Calculated properties

[DFT-HSE06] tetragonal spinel lithium zinc niobate: electronic permittivity = 3.90
[CAM-B3LYP] orthorhombic CsErSe3Zn [Cmcm], r2SCAN+rVV10 optimized structure (remark: 4f levels left out): calculated least direct gap = 5.79 eV [measured: optical gap = 2.56 eV (for the face normal to the 10.9 Å axis, at an unstated temperature, by optical absorption, on a single crystal)]
[HSEsol] orthorhombic BeSiN2 [Pna21]: elastic constant C33 = 553 GPa, elastic constant C44 = 168 GPa, elastic constant C66 = 195 GPa
[QSGW] α-lithium nitride, based on the r2SCAN crystal structure: calculated least direct gap = 3.72 eV
[optB86b-vdW] Gd5Si3 [P63/mcm]: lattice constant a = 8.528 Å, lattice constant c = 6.344 Å [measured: a = 8.513, c = 6.421 Å (diffraction)]
[revTPSS] monoclinic cobalt phosphorus trisulfide (CoPS3) [C2/m] (remark: it relaxed far from the starting structure): formation energy = -0.24 eV/atom
[MS2] D03 Fe3Ga [Fm-3m]: magnetic moment = 0.59 μB/atom
[BLYP] ZB indium arsenide: isotropic shear modulus = 23.8 GPa, isotropic Young's modulus = 59.5 GPa, isotropic Poisson's ratio = 0.249, elastic constant C11 = 61.0 GPa, elastic constant C12 = 28.7 GPa, elastic constant C13 = 28.7 GPa [measured: shear modulus = 28 GPa, Young's modulus = 76 GPa (polycrystal), Poisson's ratio = 0.3, C11 = 83.29 GPa (zinc blende, 300 K), C12 = 45.3 GPa]
[HSEsol] rock-salt manganese(II) oxide [Fm-3m]: calculated least direct gap = 3.67 eV
[RPBE] rhombohedral sodium indate (NaInO2) [R-3m]: volume = 13.4 Å³/atom
[DFT-PBEsol] Cs2AgInCl6 double perovskite [Fm-3m]: lattice constant a = 10.384 Å [measured: a = 10.481 Å (cubic double perovskite (elpasolite), powder XRD)]
[vdW-DF3-opt2] orthorhombic molybdenum tribromide (MoBr3) [Pmmn]: volume = 27.8 Å³/atom [measured: volume = 28.70 Å³/atom (298 K, diffraction)]
[PBE0] indium monotelluride-II: formation energy = -0.34 eV/atom [measured: InTe (I4/mcm): formation enthalpy = -17.2 kcal/mol (298 K)]
[HSE06+D3] green phase Gd211: calculated least direct gap = 3.76 eV
[optB88-vdW] orthorhombic lead hafnate [Pbam]: volume = 14.2 Å³/atom [measured: volume = 14.12 Å³/atom (diffraction)]
[OFR2] Heusler AlHfPd2: lattice constant a = 6.353 Å [measured: a = 6.373 Å (polycrystal, powder X-ray diffraction)]
[r2SCANh] rhombohedral bismuth telluride: volume = 36.3 Å³/atom [measured: volume = 33.87 Å³/atom (diffraction)]
[r2SCAN+D4] orthorhombic palladium iodate (Pd(IO3)2) [Pbca]: lattice constant a = 5.886 Å, lattice constant b = 6.007 Å, lattice constant c = 14.921 Å [measured: a = 5.839, b = 6.037, c = 15.071 Å (293 K, diffraction, on the paper's own axes)]
[OFR2] AlNTi2 MAX phase: longitudinal speed of sound = 8.78 km/s, transverse speed of sound = 5.39 km/s, Debye temperature = 755 K [measured: longitudinal speed of sound = 8.7 km/s (polycrystal, ultrasonic pulse echo), transverse speed of sound = 5.1 km/s (polycrystal, ultrasonic pulse echo), Debye temperature = 730 K (polycrystal, from elastic constants, ultrasonic pulse echo)]
[DFT-r2SCAN] Ba3MgSb2O9 [P63/mmc], on the r2SCAN+D4 structure: electronic permittivity = 3.70
[optB86b-vdW] rock-salt tantalum carbide: elastic constant C33 = 756 GPa, elastic constant C44 = 178 GPa, elastic constant C66 = 178 GPa [measured: C44 = 153 GPa (B1, single crystal, ultrasonics)]
[vdW-DF-cx] monoclinic NaP2S6Sm [P21/c] (remark: 4f levels left out): calculated least direct gap = 2.79 eV
[PBE+D3] tetragonal erbium phosphate (ErPO4) [I41/amd]: volume = 11.8 Å³/atom [measured: volume = 11.73 Å³/atom (diffraction)]
[rVV10] monoclinic KP3Si2 [C2/c]: lattice constant a = 10.250 Å, lattice constant b = 10.249 Å, lattice constant c = 21.084 Å, cell angle β = 96.98 degrees
[DFT-r2SCAN] orthorhombic indium(I) iodide (InI) [Cmcm]: volume = 37.8 Å³/atom [measured: volume = 37.20 Å³/atom (diffraction)]
[DD-r2SCANH with spin-orbit coupling] HgCl2 [Pnma], on the r2SCAN+rVV10 structure: calculated band gap = 5.29 eV [measured: band gap = 4.4 eV]
[BLYP] monoclinic O11Pr2Te4 [C2/c] (remark: 4f levels left out): calculated band gap = 3.37 eV
[DFT-HSE06] alpha-ThSi2-type LaSi2 [I41/amd]: volume = 21.3 Å³/atom
[vdW-DF3-opt2] NaCl-type barium oxide: volume = 21.0 Å³/atom
[DFT-r2SCAN] monoclinic molybdenum dioxide [P21/c]: lattice constant a = 5.537 Å, lattice constant b = 4.873 Å, lattice constant c = 5.637 Å, cell angle β = 120.24 degrees [measured: a = 4.86, c = 2.79 Å (distorted rutile, rutile-type tetragonal cell of distorted structure, on the paper's own axes)]
[PBE0] CsCl-type thallium(I) chloride: highest phonon at Γ with LO-TO splitting = 157 cm⁻¹, LO phonon at Γ = 157 cm⁻¹ [measured: zone-centre LO phonon = 158 cm⁻¹ (infrared reflectivity oscillator fit)]
[HSE06+D3] cementite (Fe3C) [Pnma]: formation energy = 0.21 eV/atom [measured: formation enthalpy = 5 kcal/mol (298 K)]